Q: What does PBE+D3(BJ) give for VReS3Se in P3m1?
A: The V/N is 17 Å³ per atom.

Task: estimate the LDA result for InAlO3 in P6_3/mmc (P = 6 GPa).
Answer: V/N 10 Å³ per atom

Task: estimate the PBE+D3(BJ) result for VOF3 in P2_1/c (biaxially strained by +1.5% in the (010) plane).
Answer: lattice parameter a 4.924 angstrom, unit-cell parameter b 12.40 angstrom, c lattice constant 4.862 angstrom, density ρ 2.896 g/cm3, mean nearest-neighbour (NN) spacing 1.715 angstrom and smallest first-neighbour distance of vanadium 1.572 angstrom
In the lab, VOF3 (P21/c) shows a = 5.569, b = 5.007, c = 9.341 Å (single crystal, single-crystal X-ray diffraction, on the paper's own axes). In the lab, unstrained VOF3 (phase not stated) shows a density of 2.459 g/cm³ (293 K, pycnometry).

Q: What does r2SCAN give for ordered InAs0.5Sb0.5 in P4mm (relaxed from P4mm) (remark: doubtful)?
A: The density of states within about 0.4 eV of the Fermi energy is 0.344 states/eV per atom.

Task: estimate the optB86b-vdW result for VNbS4 in P-6m2 (remark: doubtful).
Answer: spin polarization ratio near the Fermi energy -18.45 %

Task: estimate the r2SCAN result for ordered CuIn0.5Ga0.5O2 in C2/m (-1% [001] uniaxial strain) (remark: doubtful).
Answer: reciprocal of the direction-averaged inverse hole effective mass 2.546 m₀

Task: estimate the WC result for alpha-WO3 in P4/nmm (remark: doubtful).
Answer: effective mass of electrons 0.24 m₀
When WO3 (P21/c) is measured, the electron mass is 0.9 m_e (298 K, approximate value).

Q: What does PBE give for TaSi7C8 in P3m1?
A: The density of states within about 0.4 eV of the Fermi energy is 0.118 states/eV per atom.

Task: estimate the GFN1-xTB (tight binding) result for AgCuCl2 in P3m1 (+1.2% biaxial strain in the (0001) plane).
Answer: V/N 24 Å³ per atom

Q: What does PET-OMAD-S (machine-learned potential) give for ordered W0.75Mo0.25Si2 in P2/m (remark: without LO-TO splitting)?
A: The highest phonon wavenumber at q = 0 (without LO–TO splitting) is 422 cm^-1.

Q: What does PBE0@PBE give for ordered In0.5Ga0.5AlO3 in R3 (biaxially strained by +1.2% in the (0001) plane)?
A: The calculated electronic band gap is 5.2 eV.

Task: estimate the SCAN result for rock-salt SnSb.
Answer: V/N 29 Å³ per atom
Experimentally, it has a volume of 28.79 Å³/atom (diffraction).